First-principles data

La-substituted polar orthorhombic ZrO$_2$ with La on 12.5% of cation sites and 3.12% of the O sites vacant to compensate it, (111) film at 0% biaxial strain, one quasi-random Zr28La4O62 cell, single domain, axis 1 the long one and 3 along the polarization as counted from fluorite / GGA-PBEsol (remark: not checked against measurements; the polar phase is strongly distorted) / elastic tensor component C$_{44}$: 62 GPa / elastic tensor component C$_{55}$: 55 GPa / elastic tensor component C$_{66}$: 73 GPa
Co-substituted polar orthorhombic ZrO$_2$ with Co on 6.25% of cation sites and 3.12% of the O sites vacant to compensate it, stress-free, one quasi-random Zr30Co2O62 cell, uniform polarization reversal through the tetragonal structure / r²SCAN+rVV10 (remark: not checked against measurements; probably an upper bound) / transition-state energy for polarization switching, relative to the initial polar state: 23.5 meV per formula unit
HCN* dissociation to CH* + N* on the CoAl(110) surface exposing both Al and Co / optB88-vdW//rev-vdW-DF2 (remark: not checked against measurements) / reaction energy with each species adsorbed separately: 0.02 eV
Si(100)-(2×1), with one I on each dimer atom, etch step (*Si)2(*SiI)SiI + HI(g) → (*Si)(*SiI)SiI2 + *SiH (HI breaking the Si-Si back bond), 1.18 nm² cell / transition-state theory on HSE06-D3(BJ)//r²SCAN+rVV10 with a ωB97M-V cluster correction (remark: r2SCAN+rVV10 missed its lab check on barriers; a lower path may exist; includes the strain of a crowded layer) / log10 of the reaction rate per free site in s⁻¹ from the gas phase at 1 Torr and 25 °C: -45.0 / log10 of the reaction rate per free site in s⁻¹ from the gas phase at 1 Torr and 250 °C: -24.6 / log10 of the reaction rate per free site in s⁻¹ from the gas phase at 1 Torr and 600 °C: -13.7 / log10 of the rate constant in s⁻¹ for passage from the adsorbed state through the TS at 25 °C: -39.0 / log10 of the rate constant in s⁻¹ for passage from the adsorbed state through the TS at 250 °C: -17.2 / log10 of the rate constant in s⁻¹ for passage from the adsorbed state through the TS at 600 °C: -5.7
step HI* + O* → OH* + I* on the (0001) facet of Co / harmonic transition-state theory on RPBE//rev-vdW-DF2 (remark: no saddle, as the path falls straight to the products) / base-10 logarithm of the per-site forward rate constant in s⁻¹ at 200 °C and unit coverages: 12.0 / base-10 logarithm of the per-site forward rate constant in s⁻¹ at 300 °C and unit coverages: 12.1 / base-10 logarithm of the per-site forward rate constant in s⁻¹ at 400 °C and unit coverages: 12.2 / log10 of the reverse rate coefficient in s⁻¹ per surface site at 300 °C, for unit coverages of the reacting species: -1.9
monoclinic ZrO$_2$ [P2$_1$/c], oxygen–zirconium divacancy (VO–VZr), charge -3, spin 1/2, on the O site with 3 Zr at a mean 2.09 Å, about C1 symmetry, nucleus: O with 2 Zr at 1.94 to 1.95 Å, 3.66 Å from the atom with the most spin / HSE / ¹⁷O Fermi contact term: -4.98 MHz / oxygen-17 anisotropic hyperfine constant b, defined by A∥ = a + 2b: -1.05 MHz / nuclear quadrupole coupling constant of ¹⁷O: 1.43 MHz / asymmetry of the EFG tensor: 0.87 / integrated spin magnetization in the atom's Voronoi volume: 0.022 electrons / N$_s$↑ − N$_s$↓ in the atom's PAW sphere: 0.001 electrons
h-BN [P6$_3$/mmc], Ag interstitial (Ag$_{\mathrm{i}}$), in the growth that favours it most, with chemical potentials relative to the elements of 0 eV for Ag / r²SCAN+rVV10 with HSE06 band edges (remark: a lower state may be missing; not checked against measurements) / formation energy at the VBM for charge state +1: 1.09 eV / formation energy at the VBM for charge state 0: 5.10 eV / formation energy at the VBM for charge state -1: 9.46 eV / defect formation energy with E$_F$ halfway between the VBM and CBM: 3.85 eV
orthorhombic Hg1 Mg2 [Pnma], r2SCAN structure, axes b < a < c / PBEsol + Boltzmann transport with a constant relaxation time (remark: the same calculation in r2SCAN missed its lab check on Hall coefficients for a constant mean free path; the mean Hall coefficient's sign depends on the scattering that is assumed) / weak-field ordinary Hall coefficient at 295 K with the magnetic field along the a axis: 1.71 ×10⁻¹⁰ m³/C / ordinary low-field Hall coefficient R$_H$ for B ∥ b at 295 K (negative for electrons): -0.218 ×10⁻¹⁰ m³/C / normal Hall coefficient at 295 K in a weak magnetic field parallel to c (negative for n-type conduction): 1.93 ×10⁻¹⁰ m³/C / low-field ordinary Hall constant at 295 K, averaged over field directions (positive if hole-like): 1.14 ×10⁻¹⁰ m³/C
amorphous In-Ga-Zn-O (In:Ga:Zn = 5:1:6), 12 O atoms (those within 4 Å of the defect) at an O vacancy holding one H (charge -1; as H on metal; the missing O was bonded to 1 In, 1 Ga and 2 Zn; nearest metals Zn at 1.9 Å, Ga at 1.9 Å, In at 2.2 Å, Zn at 2.3 Å and Zn at 3.4 Å) / r²SCAN (remark: not checked against measurements; a learned potential made the glass; it may ionize in a larger cell; metals trap two of the electrons, and in HSE06 such forms are almost never as stable as charge +1; without the cell's charged background, about 0.2 eV higher per unit of positive charge) / mean initial-state chemical shift in O 1s binding energy with respect to the same sites in the defect-free host: -0.05 eV
NbO(OH)2 + OH dissociation channel of the isolated NbO(OH)3 molecule / B2GP-PLYP-D3(BJ)//ωB97X-D3(BJ) (remark: not checked against measurements) / bond cleavage energy at 0 K: 5.13 eV
orthorhombic Hf1 Ni1 P1 [Pnma], axes b < a < c / r²SCAN / unit-cell edge length a: 6.279 Å / b: 3.686 Å / c lattice constant: 7.101 Å [expt.: a = 6.24, b = 3.716, c = 7.135 Å (on the paper's own axes)]
gaseous MoO2(OB(OSiH3)2)Br / ωB97X-D3(BJ) / electric dipole moment: 3.25 D
hydroxylated monoclinic HfO$_2$($\bar{1}$11) surface (2.3 terminal OH/nm², 2.3 bridging OH/nm²), Hf atom (in C8H20HfN2; bonded to 2 N, and to 4 O of the surface) of the adsorbed product of the step O-H* + O-Hf(NEt2)3* → (O)2Hf(NEt2)2* + HNEt2 (earlier: Hf(NEt2)4 binds at O-H and loses NEt2 as HNEt2), coverage 0.76 per nm² / r²SCAN ΔSCF on r²SCAN+rVV10 geometries (remark: not checked against measurements; the product may have lower forms; less sure for a transition metal in a compound) / core-level Hf 4f7/2 binding-energy shift (relative to Hf bonded to 4 N in gaseous Hf(NEt2)4): 0.29 eV / initial-state part of the Hf 4f7/2 shift (relative to Hf bonded to 4 N in gaseous Hf(NEt2)4): 1.00 eV / final-state (screening) part of the Hf 4f7/2 shift (relative to Hf bonded to 4 N in gaseous Hf(NEt2)4): -0.71 eV
amorphous InGaZnO$_4$ with 6.9 OH groups/nm², Si atom (bonded to 2 H and 2 Cl, and to O of the surface) of intact adsorbed SiH2Cl2, coverage 0.86 per nm² / r²SCAN ΔSCF on r²SCAN+rVV10 geometries (remark: its lab check passed, but had no case like this; one small patch, and a learned potential made the glass; the surface is metastable, as it has a lower form; at best metastable, as a reacted form is lower) / Si 2p3/2 core-level binding energy (CLBE, from the surface's pre-adsorption vacuum level, aligned to one measured peak): 107.10 eV
hydroxylated hexagonal La2O3(0001), with 10.0 OH per nm², surface O atom (bonded to 6 La; 3.2 Å below the surface's top heavy atom; one of 2 alike) / r²SCAN ΔSCF on r²SCAN+rVV10 geometries (remark: its lab check passed, but had no case like this; one of several forms of this termination; the surface is metastable, as it has a lower form; a little less sure, as it converged slowly) / binding energy E$_b$ of the oxygen 1s level with respect to the vacuum level on a scale anchored to one measured peak: 531.82 eV
amorphous In-Ga-Zn-O (In:Ga:Zn = 4:1:1), In atom (bonded to 4 O; 3.28 Å from the defect) at an O vacancy holding one H (charge -1; as H on metal; the missing O was bonded to 2 In, 1 Ga and 1 Zn; nearest metals Zn at 1.8 Å, In at 1.8 Å, Zn at 2.5 Å, In at 2.7 Å and In at 3.5 Å) / LAK on r²SCAN geometries (remark: such values missed their lab check, which had only other elements; a learned potential made the glass; it may ionize in a larger cell; metals trap two of the electrons, and in HSE06 such forms are almost never as stable as charge +1) / indium-115 quadrupolar coupling C_Q: -156 MHz
Ir(111) surface with a 1/4 ML (2×2) oxygen overlayer in fcc hollow sites, C atom (in C9H15Pt; bonded to 3 C and Pt) of the adsorbed product of the step Pt(MeCp)Me3 → C9H15Pt* + H* (Pt(MeCp)Me3 dissociates at a C-H bond of the ring's methyl), coverage 0.98 per nm² / PBEsol ΔSCF on r²SCAN+rVV10 geometries (remark: not checked against measurements; the product may have lower forms) / core-level C 1s binding-energy shift (relative to C bonded to 3 C and Pt in gaseous Pt(MeCp)Me3, after adding the adsorbate-free surface's work function): -0.27 eV
gaseous MoO(N(CH3)2)Cl2 / ωB97X-D3(BJ) / electric dipole moment: 5.74 D
alpha-Al$_2$O$_3$, Sb incorporated on the Al sublattice (SbAl), in its lowest form at each charge / HSE (remark: not checked against measurements) / (2+/0) thermodynamic transition level above the valence band edge: 4.23 eV / pressure coefficient of the (+2/0) charge transition level with respect to the valence band edge: 15 meV/GPa / ∂(E$_{CBM}$ − ε(+2/0))/∂P: 36 meV/GPa
CHNCH adsorbed on Al/Ir-terminated IrAl(110) / r²SCAN+rVV10//rev-vdW-DF2 (remark: the same calculation in rev-vdW-DF2 missed its lab check) / formation energy (gas-phase references: CH$_4$, NH$_3$, H$_2$): 3.29 eV
gas-phase DEA reaction PbO$_2$ + e⁻ → PbO + O⁻ / PBE0-D3(BJ)//ωB97X-D3(BJ) (remark: not checked against measurements) / thermodynamic energy threshold E$_{thr}$ at 0 K: 0.28 eV
180°-twisted PtSe$_2$ bilayer with AbC AcB stacking, at -2% biaxial strain, sites lettered from the bottom, anions in capitals / HSE06 on r²SCAN+rVV10 geometries (remark: not checked against measurements) / ΔV (electrostatic potential averaged over atomic sites, top layer − bottom layer): 68.1 mV
tetragonal Al2 Cu1 [I4/mcm], Cl interstitial (Cl$_{\mathrm{i}}$), most stable site, Cl next to 4 Al, Cl taken from Cl2 gas / r²SCAN (remark: not checked against measurements) / heat of solution without zero-point correction: 1.20 eV / E$_{sol}$ (with ZPE): 1.22 eV
gaseous Ti(NCO)4, name: tetrakis(isocyanato)titanium / ωB97M-V without VV10//ωB97X-D3(BJ) / electric dipole moment: 0.02 D
glassy HfAl$_2$O$_5$, reaction Hf-O + H2O → Hf-OH + H-O of one molecule with one Hf-O bond, at one 2.07 Å bond picked for a low transition state, with the attacked Hf bonded to 7 O, and the leaving O to 2 Al and 1 Hf at angles of 103° and 104° to the bond, with the molecule beside it, before it reacts / r²SCAN+rVV10 (remark: a learned potential made the glass; other bonds change too) / net Bader charge of the hafnium atom under attack: 2.59 e / Bader charge q(O) of the leaving atom: -1.38 e / partial charge (Bader) on the molecule's O: -1.33 e / Bader charge on the transferred H atom: 0.67 e
NiAl [Pm-3m], dissolved Cu, rich limits set by the pure elements or spontaneous vacancies, ignoring other compounds / PBEsol on r²SCAN geometries (remark: the same calculation in r2SCAN missed its lab check) / equilibrium E$_a$ for Al-vacancy-assisted diffusion from the ground-state site, Ni-rich: 3.26 eV / Al-rich equilibrium activation enthalpy of diffusion via V_Al, with its most stable site as the zero of energy: 5.64 eV
Si$_{44}$N$_{62}$H$_{26}$ supercell representing amorphous SiN:H with 20 at% H, one NH3 molecule / rev-vdW-DF2 on r²SCAN+rVV10 geometries (remark: not checked against measurements; the glass is a bond-switching model; for the intact gas, which may also react with the glass; in some cells counted from a lower form of the glass) / solution energy at the most stable site (relative to the free gas, negative if bound, median of 5 cells): -0.73 eV
bare C54 TiSi$_2$(001) surface, tetrakis(dimethylamido)hafnium adsorbed, 1.57 nm² cell / r²SCAN+rVV10 (remark: the slab has a lower form) / shortest distance from the molecule's N to the surface's Ti: 2.12 Å / shortest distance from the molecule's Hf to the surface's Si: 2.86 Å / maximum fractional increase in the molecule's Hf-N bond length upon adsorption: 15 % / adsorbate net charge from Bader analysis: -0.24 e
F_Mo defect at a depth of 2.3 Å in Mo/Si-terminated tetragonal MoSi$_2$(110), F relaxes off the site / RPBE on rescaled rev-vdW-DF2 geometries (remark: the same calculation in rev-vdW-DF2 missed its lab check on pure metals) / F-for-Mo substitutional energy with μ(F) = E(HF, gas) − ½E(H$_2$, gas) and μ(Mo) = E(solid Mo) per atom: 4.41 eV / impurity segregation energy, E(this site) − E(same site type 4.6 Å deep): -0.37 eV
gaseous V(O)H3, name: trihydridooxovanadium / ωB97M-V//ωB97X-D3(BJ) (remark: spin-contaminated; lacks the spin-orbit correction) / change in cation energy upon geometry optimization from the neutral structure (cation rearranges): -5.04 eV
methyl-functionalized amorphous SiO$_2$ (model of SiOCH) with 2.8 Si-CH$_3$/nm² and 1.4 OH/nm², reaction O-[C3H9Si]* + RuCpEt(CO)2 → O-Ru(C5H5)(CO)2* + [C3H9Si]Et (RuCpEt(CO)2 = dicarbonyl(cyclopentadienyl)(ethyl)ruthenium) at a full inhibitor layer of (dimethylamino)trimethylsilane (bound by SiMe3(NMe2) + H* → SiC3H9* + C2H7N; 0.7 per nm²), 1.45 nm² cell, gas at 10 Pa / transition-state theory on ωB97M-V//r²SCAN+rVV10 (remark: not checked against measurements; a higher saddle may lie on the way; a spectator ligand has slipped on or left its metal; one patch of a glass that a learned potential made; the slab may have a lower form; with estimated vibrations) / log10 of the first-order rate constant for reaction of the adsorbed species, in s⁻¹, at 250 °C: -23.2
4H-SiC, Zn incorporated on the Si sublattice (ZnSi), 4H polytype, charge -1, spin 1/2, on the hexagonal site of Si, about Cs symmetry, nucleus: Si with 4 C at 1.86 to 1.90 Å, 1.86 Å from the atom with the most spin, mean of 2 alike / r²SCAN on HSE06 geometries (remark: the isotropic part lacks core polarization) / ²⁹Si isotropic hf coupling (A$_{xx}$ + A$_{yy}$ + A$_{zz}$)/3: 23.9 MHz / ²⁹Si anisotropic hyperfine parameter b (with A∥ = a + 2b): -0.70 MHz